Computed values

At the RPBE level, ThCr2Si2-type LaPd2As2 shows a lattice constant a of 4.385 Å and a lattice constant c of 10.615 Å.
At the r²SCAN+rVV10 level, wolframite-type MgWO4 shows a volume of 10.8 Å³ per atom. Experimentally, it has a volume of 11.00 Å³/atom (diffraction).
At the HSEsol level, B20 CoSi (P2_13, cubic) shows a bulk modulus of 271 GPa. As measured, it has a bulk modulus of 207 GPa.
At the DFT-LDA level, Heusler Pd2TiSn (Fm-3m) shows a volume of 15.8 Å³ per atom.
At the rev-vdW-DF2 level, CrBr3 (R-3) (remark: without LO-TO splitting) shows a highest zone-center phonon of 291 cm⁻¹. When it is measured, the highest zone-centre phonon is 278 cm⁻¹ (rhombohedral BiI3 type, single crystal, Raman spectroscopy).
According to revPBE, Pb2NbO2(SeO3)2Cl (P21) (remark: it relaxed far from the starting structure) has a calculated least direct gap of 2.56 eV.
According to r²SCAN+rVV10, L12 FePt3 (Pm-3m, cubic) has a formation energy of -0.29 eV per atom. Experiment gives it a formation enthalpy of -82.78 kJ/mol (high-temperature direct synthesis calorimetry).
At the HSEsol level, C14 ScFe2 (P6_3/mmc, hexagonal) shows a formation energy of -0.07 eV per atom.